First-principles data

compound & space group & case & functional & remark & result & expt. \\
\hline
tetragonal BaO2 & I4/mmm & at 5 GPa & GGA-PBEsol & doubtful & lattice parameter c 6.621 angstrom & BaO2 (CaC2 type, I4/mmm) at ambient pressure: c = 6.841 Å \\
CuZnSTe & R3m & - & r²SCAN & doubtful & lattice parameter c 20.40 angstrom & - \\
hexagonal K3Sb & - & - & GGA-PBEsol & doubtful & lattice parameter c 10.68 angstrom & a = 6.037, c = 10.716 Å (hexagonal) \\
tetragonal PbTiO3 & - & - & GGA-PBEsol & doubtful & lattice parameter c 4.259 angstrom & a = 3.9, c = 4.14 Å (tetragonal perovskite (E2_1)) \\
InAlP2 & P-4m2 & +1.6% biaxial strain in the (100) plane & GGA-PBEsol & - & lattice parameter c 5.756 angstrom; theoretical density 3.639 g/cm^3; ⟨d_NN⟩ 2.434 angstrom; minimum first-shell coordination distance d_min of P 2.392 angstrom; longest P–neighbour distance in the first coordination sphere 2.552 angstrom; ε_⊥ (normal to the (100) plane) -1.036 % & - \\
2H-SiC & P63mc & -1% biaxial strain in the (10-10) plane & GGA-PBEsol & - & lattice parameter c 4.997 angstrom; theoretical density 3.274 g/cm^3; ⟨d_NN⟩ 1.872 angstrom; minimum first-shell coordination distance d_min of Si 1.872 angstrom; longest Si–neighbour distance in the first coordination sphere 1.882 angstrom; ε_⊥ (normal to the (10-10) plane) 0.339 % & unstrained SiC (2H wurtzite, P63mc): density = 3.2 g/cm³ (single crystal, X-ray density, X-ray diffraction); unstrained SiC (2H, P63mc): a = 3.076, c = 5.058 Å \\
ScAlN2 & P-4m2 & -0.75% biaxial strain in the (100) plane & GGA-PBEsol & - & lattice parameter c 4.614 angstrom; theoretical density 3.404 g/cm^3; ⟨d_NN⟩ 1.959 angstrom; minimum first-shell coordination distance d_min of Al 1.921 angstrom; longest Al–neighbour distance in the first coordination sphere 1.932 angstrom; ε_⊥ (normal to the (100) plane) 0.556 % & - \\
KO3Br & R3m, No. 160 & - & r²SCAN & doubtful & lattice parameter c 8.200 angstrom & a = 6.011, c = 8.152 Å \\
cristobalite-like BPO4 & - & +3% (100) biaxial strain & GGA-PBEsol & - & lattice parameter c 6.874 angstrom; theoretical density 2.590 g/cm^3; ⟨d_NN⟩ 1.485 angstrom; minimum first-shell coordination distance d_min of O 1.468 angstrom; longest O–neighbour distance in the first coordination sphere 1.545 angstrom; ε_⊥ (normal to the (100) plane) 0.013 % & BPO4 (tetragonal, I-4): density = 2.804 g/cm³ (X-ray density, grown by chemical transport); unstrained BPO4 (tetragonal, ordered low-cristobalite superstructure, I-4): a = 4.341, c = 6.637 Å (powder X-ray diffraction) \\
CaC2 & I4/mmm, No. 139 & +1.6% (100) biaxial strain & GGA-PBEsol & - & lattice parameter c 6.437 angstrom; theoretical density 2.249 g/cm^3; ⟨d_NN⟩ 1.705 angstrom; minimum first-shell coordination distance d_min of Ca 2.586 angstrom; longest Ca–neighbour distance in the first coordination sphere 2.784 angstrom; ε_⊥ (normal to the (100) plane) -0.718 % & unstrained CaC2 (I, tetragonal, I4/mmm): a = 3.89, c = 6.38 Å; unstrained CaC2 (I4/mmm): density = 2.2 g/cm³ (298 K) \\
hcp Cd & P6_3/mmc, No. 194 & +0.75% (10-10) biaxial strain & GGA-PBEsol & - & lattice parameter c 5.526 angstrom; theoretical density 8.837 g/cm^3; ⟨d_NN⟩ 2.963 angstrom; minimum first-shell coordination distance d_min of Cd 2.963 angstrom; longest Cd–neighbour distance in the first coordination sphere 3.257 angstrom; ε_⊥ (normal to the (10-10) plane) -0.359 % & unstrained Cd (hcp, P63/mmc): a = 2.979, c = 5.616 Å (polycrystal, 298 K, powder x-ray diffraction), density = 8642 kg/m³, or 8.642 g/cm³ (299 K) \\
NaN3 & R-3m, No. 166 & +2% uniaxial deformation along [11-20] & GGA-PBEsol & doubtful: the cells may differ in a second way, such as a distortion that only some of them made, so their differences needn't come from the stated change & lattice parameter c 15.18 angstrom; theoretical density 1.869 g/cm^3; ⟨d_NN⟩ 1.503 angstrom; minimum first-shell coordination distance d_min of Na 2.465 angstrom; longest Na–neighbour distance in the first coordination sphere 2.524 angstrom; mean ε_trans -1.298 % & unstrained NaN3 (R-3m): a = 3.646, c = 15.223 Å (diffraction); unstrained NaN3 (hexagonal, R-3m): density = 1.846 g/cm³ (293 K) \\
w-BN & - & +1% (10-10) biaxial strain & GGA-PBEsol & - & lattice parameter c 4.247 angstrom; theoretical density 3.439 g/cm^3; ⟨d_NN⟩ 1.561 angstrom; minimum first-shell coordination distance d_min of B 1.561 angstrom; longest B–neighbour distance in the first coordination sphere 1.591 angstrom; ε_⊥ (normal to the (10-10) plane) -0.209 % & unstrained BN (wurtzite (B4), P63mc): a = 2.55, c = 4.215 Å (X-ray powder diffraction); unstrained BN (wurtzite, P63mc): density = 3.48 g/cm³ (300 K) \\
Ga2AlAs3 & I-4m2, No. 119 & +2.25% uniaxial deformation along [100] & GGA-PBEsol & - & lattice parameter c 16.83 angstrom; theoretical density 4.654 g/cm^3; ⟨d_NN⟩ 2.464 angstrom; minimum first-shell coordination distance d_min of Al 2.459 angstrom; longest Al–neighbour distance in the first coordination sphere 2.476 angstrom; mean ε_trans -0.565 % & - \\
CsO3Br & R3m, No. 160 & - & r²SCAN & doubtful & lattice parameter c 8.208 angstrom & a = 6.506, c = 8.23 Å (298 K, X-ray powder diffraction) \\
Be & P6_3/mmc, No. 194 & -0.75% (10-10) biaxial strain & GGA-PBEsol & - & lattice parameter c 3.537 angstrom; theoretical density 1.937 g/cm^3; ⟨d_NN⟩ 2.193 angstrom; minimum first-shell coordination distance d_min of Be 2.193 angstrom; longest Be–neighbour distance in the first coordination sphere 2.251 angstrom; ε_⊥ (normal to the (10-10) plane) 0.149 % & unstrained Be (hcp, P63/mmc): a = 2.286, c = 3.589 Å (single crystal, 300 K, single-crystal energy-dispersive XRD); unstrained Be (α, P63/mmc): density = 1.85 g/cm³ \\
AlB2-type ZrB2 & P6/mmm, No. 191 & -1% (10-10) biaxial strain & GGA-PBEsol & - & lattice parameter c 3.471 angstrom; theoretical density 6.304 g/cm^3; ⟨d_NN⟩ 2.042 angstrom; minimum first-shell coordination distance d_min of B 1.809 angstrom; longest B–neighbour distance in the first coordination sphere 1.830 angstrom; ε_⊥ (normal to the (10-10) plane) 0.336 % & unstrained ZrB2 (P6/mmm): a = 3.167, c = 3.529 Å, density = 6.085 g/cm³ (theoretical density) \\
MgZnO2 & P-4m2, No. 115 & -2% (100) biaxial strain & GGA-PBEsol & - & lattice parameter c 4.391 angstrom; theoretical density 4.370 g/cm^3; ⟨d_NN⟩ 1.955 angstrom; minimum first-shell coordination distance d_min of Mg 1.949 angstrom; longest Mg–neighbour distance in the first coordination sphere 1.957 angstrom; ε_⊥ (normal to the (100) plane) 1.841 % & - \\
hR3-CaSi2 & - & +1.2% uniaxial deformation along [1-100] & GGA-PBEsol & - & lattice parameter c 15.64 angstrom; theoretical density 2.419 g/cm^3; ⟨d_NN⟩ 2.626 angstrom; minimum first-shell coordination distance d_min of Si 2.408 angstrom; longest Si–neighbour distance in the first coordination sphere 2.418 angstrom; mean ε_trans -0.264 % & unstrained CaSi2 (3-layer polytype, R-3m): a = 3.825, c = 15.882 Å (powder X-ray diffraction); unstrained CaSi2 (C12, R-3m): density = 2.5 g/cm³ \\
ZnSiN2 & R-3m & -3% uniaxial strain along [1-100] & GGA-PBEsol & - & lattice parameter c 14.97 angstrom; theoretical density 6.014 g/cm^3; ⟨d_NN⟩ 1.930 angstrom; minimum first-shell coordination distance d_min of Si 1.866 angstrom; longest Si–neighbour distance in the first coordination sphere 1.919 angstrom; mean ε_trans 0.741 % & - \\
hexagonal Na3Sb & P6_3/mmc, No. 194 & -2% (0001) biaxial strain & r²SCAN & doubtful & lattice parameter c 9.491 angstrom; ε_⊥ (normal to the (0001) plane) 0.175 % & unstrained Na3Sb (P63/mmc): c = 9.515 Å \\
CdZn2SeTe2 & I-4m2, No. 119 & - & GGA-PBEsol & doubtful & lattice parameter c 18.26 angstrom & - \\
Al2PSb & P-4m2, No. 115 & -1% uniaxial deformation along [100] & GGA-PBEsol & - & lattice parameter c 5.842 angstrom; theoretical density 3.527 g/cm^3; ⟨d_NN⟩ 2.464 angstrom; minimum first-shell coordination distance d_min of Sb 2.606 angstrom; longest Sb–neighbour distance in the first coordination sphere 2.611 angstrom; mean ε_trans 0.255 % & - \\
rhombohedral Sb & R-3m & +2% biaxial strain in the (10-10) plane & GGA-PBEsol & - & lattice parameter c 11.29 angstrom; theoretical density 6.618 g/cm^3; ⟨d_NN⟩ 2.910 angstrom; minimum first-shell coordination distance d_min of Sb 2.910 angstrom; longest Sb–neighbour distance in the first coordination sphere 3.361 angstrom; ε_⊥ (normal to the (10-10) plane) -1.497 % & unstrained Sb (trigonal, R-3m): a = 4.307, c = 11.273 Å, density = 6.691 g/cm³ (single crystal, 298 K) \\
Sc2AlN3 & P-3m1, No. 164 & +1% (10-10) biaxial strain & GGA-PBEsol & - & lattice parameter c 7.560 angstrom; theoretical density 4.234 g/cm^3; ⟨d_NN⟩ 2.147 angstrom; minimum first-shell coordination distance d_min of Sc 2.206 angstrom; longest Sc–neighbour distance in the first coordination sphere 2.224 angstrom; ε_⊥ (normal to the (10-10) plane) -0.518 % & - \\
BeZnS2 & P-4m2, No. 115 & -0.5% uniaxial deformation along [100] & GGA-PBEsol & - & lattice parameter c 5.164 angstrom; theoretical density 3.484 g/cm^3; ⟨d_NN⟩ 2.165 angstrom; minimum first-shell coordination distance d_min of Be 2.121 angstrom; longest Be–neighbour distance in the first coordination sphere 2.126 angstrom; mean ε_trans 0.127 % & - \\
Al2BP3 & I-4m2, No. 119 & -0.5% uniaxial deformation along [100] & GGA-PBEsol & - & lattice parameter c 16.04 angstrom; theoretical density 2.539 g/cm^3; ⟨d_NN⟩ 2.197 angstrom; minimum first-shell coordination distance d_min of B 2.082 angstrom; longest B–neighbour distance in the first coordination sphere 2.089 angstrom; mean ε_trans 0.102 % & - \\
AlB2-type ScB2 & - & -0.8% (10-10) biaxial strain & GGA-PBEsol & - & lattice parameter c 3.455 angstrom; theoretical density 3.803 g/cm^3; ⟨d_NN⟩ 2.027 angstrom; minimum first-shell coordination distance d_min of B 1.795 angstrom; longest B–neighbour distance in the first coordination sphere 1.809 angstrom; ε_⊥ (normal to the (10-10) plane) 0.195 % & unstrained ScB2 (P6/mmm): a = 3.148, c = 3.515 Å (298 K); unstrained ScB2 (hexagonal, P6/mmm): density = 3.67 g/cm³ \\
beta-cristobalite SiO2 & I-42d, No. 122 & -3% (001) biaxial strain & r²SCAN & doubtful & lattice parameter c 7.406 angstrom; ε_⊥ (normal to the (001) plane) 1.113 % & unstrained SiO2 (β-cristobalite, I-42d): a = 5.07, c = 7.17 Å \\
Sr2NH & R-3m & +2.4% uniaxial strain along [11-20] & GGA-PBEsol & - & lattice parameter c 18.62 angstrom; theoretical density 4.067 g/cm^3; ⟨d_NN⟩ 2.609 angstrom; minimum first-shell coordination distance d_min of N 2.551 angstrom; longest N–neighbour distance in the first coordination sphere 2.588 angstrom; mean ε_trans -0.532 % & - \\
AlB2N3 & I-4m2 & -1% biaxial strain in the (100) plane & GGA-PBEsol & - & lattice parameter c 11.80 angstrom; theoretical density 3.504 g/cm^3; ⟨d_NN⟩ 1.634 angstrom; minimum first-shell coordination distance d_min of B 1.591 angstrom; longest B–neighbour distance in the first coordination sphere 1.615 angstrom; ε_⊥ (normal to the (100) plane) 0.338 % & - \\
AlBN2 & P3m1, No. 156 & +2.4% (10-10) biaxial strain & GGA-PBEsol & - & lattice parameter c 4.781 angstrom; theoretical density 3.214 g/cm^3; ⟨d_NN⟩ 1.645 angstrom; minimum first-shell coordination distance d_min of N 1.540 angstrom; longest N–neighbour distance in the first coordination sphere 1.934 angstrom; ε_⊥ (normal to the (10-10) plane) -1.366 % & - \\